When Ga4B2N3Sb3 (space group Cm) is calculated with PET-MAD-S 1.6 (machine-learned potential), the volume is 17.0 Å³/atom.
We ran DFT (r2SCAN) on Hf2ZrCN (space group R3m) and found that its volume is 14.7 Å³/atom.
When SnGe2Si3N8 (space group Pm) (+1% uniaxial strain along [001]) is calculated with DFT-PBE, the volume is 12.3 Å³/atom.
When PtCu (space group P3m1) (+0.75% biaxial strain in the (0001) plane) is calculated with DFT (LDA), the volume is 13.3 Å³/atom.
When ilmenite-type manganese metastannate is calculated with rigid-ion Morse (force field), the volume is 12.2 Å³/atom. Experiment gives it a volume of 12.02 Å³/atom (diffraction).
We ran DFT-PBE on K2TaNbO6 (space group Pmm2) and found that its volume is 13.2 Å³/atom.
When MoCoCu2 (space group Amm2) (+3% uniaxial strain along [100]) is calculated with DFT-PBE, the volume is 12.8 Å³/atom.
We ran rev-vdW-DF2 on CrVSe2Te2 (space group P-6m2) and found that its volume is 21.7 Å³/atom.
When cesium peroxide (space group Immm) (+3% uniaxial strain along [001]) is calculated with DFT-PBEsol, the volume is 25.8 Å³/atom. When unstrained CsO (Immm) is measured, the volume is 26.11 Å³/atom (diffraction).
When ZrTiSn2S8 (space group C2/m) (-3.6% biaxial strain in the (001) plane) is calculated with PET-OMAD-S (machine-learned potential), the volume is 20.7 Å³/atom.
When Ti2WAl5 (space group Pmm2) (-1% biaxial strain in the (001) plane) is calculated with PET-OMat-S (machine-learned potential), the volume is 15.6 Å³/atom.
We ran DFT (r2SCAN) on PbSnC2 (space group P3m1) and found that its volume is 17.3 Å³/atom.
When SrHfMn2Ga10 (space group Pmmm) is calculated with DFT-PBE, the volume is 18.0 Å³/atom.
When iron(III) tantalate (space group P21/c) (+2.4% uniaxial strain along [100]) is calculated with DFT-PBE, the volume is 11.5 Å³/atom.
We ran GFN1-xTB (tight binding) on Ge8SiC (space group Imm2) and found that its volume is 21.6 Å³/atom.
We ran DFT-PBEsol on L12 TaRh3 (space group Pm-3m) and found that its volume is 14.2 Å³/atom. Measurements on it find a volume of 14.38 Å³/atom (diffraction).
We ran DFT (r2SCAN) on InCu7O4 (space group C2/m) (+0.75% biaxial strain in the (001) plane) and found that its volume is 14.2 Å³/atom.
We ran DFT-PBEsol on Ti4GeSi7 (space group C2) (-1.2% uniaxial strain along [010]) and found that its volume is 13.9 Å³/atom.
We ran MACE-MPA-0+D3(BJ) (machine-learned potential) on ZnTe (space group P6222) and found that its volume is 25.4 Å³/atom. In the lab, ZnTe (F-43m) shows a volume of 28.22 Å³/atom (diffraction).
We ran DFT (LDA) on Sc2Ge2Te5 (space group P-3m1) and found that its volume is 27.1 Å³/atom.
When Sn3GePb2 (space group Imm2) is calculated with RPBE, the volume is 37.9 Å³/atom.
When GaAl2N3 (space group P3m1) (+2% uniaxial strain along [0001]) is calculated with DFT-PBEsol, the volume is 10.9 Å³/atom.
We ran PBE+D3(BJ) on W3MoS7Se (space group P3m1) (-1% uniaxial strain along [1-100]) and found that its volume is 17.5 Å³/atom.
When CaZrO3 (space group P4mm) is calculated with DFT-PBE, the volume is 14.6 Å³/atom. When CaZrO3 (Pm-3m) is measured, the volume is 12.99 Å³/atom (diffraction).
When Fe6CoPt (space group P4/mmm) (-2.4% uniaxial strain along [110]) is calculated with EAM (force field), the volume is 11.4 Å³/atom.
When CdCoO3 (space group P4/mmm) (started as P4/mbm) is calculated with SevenNet-l3i5 (machine-learned potential) (remark: doubtful: it relaxed to a cell whose proportions differ from the given one's by over 8%), the volume is 10.7 Å³/atom.
When HfTaAl3C4 (space group P-6m2) (+0.8% uniaxial strain along [1-100]) is calculated with DFT-PBEsol, the volume is 11.3 Å³/atom.
We ran MACE-MPA-0 (machine-learned potential) on CuIn3 (space group Pm-3m) and found that its volume is 22.8 Å³/atom.
We ran DFT-PBEsol on TiWAl2 (space group Cmmm) and found that its volume is 15.3 Å³/atom.
We ran rev-vdW-DF2 on bismuth oxide (space group Fd-3m) (+0.5% biaxial strain in the (111) plane) and found that its volume is 17.9 Å³/atom. Experimentally, unstrained Bi2O3 (P-421c) has a volume of 16.91 Å³/atom (diffraction).
When Ga2Al3PSb4 (space group R3m) (+1% biaxial strain in the (0001) plane) is calculated with DFT-PBEsol, the volume is 27.5 Å³/atom.
When MgGe2SnO5 (space group P3m1) is calculated with r²SCAN+rVV10, the volume is 14.8 Å³/atom.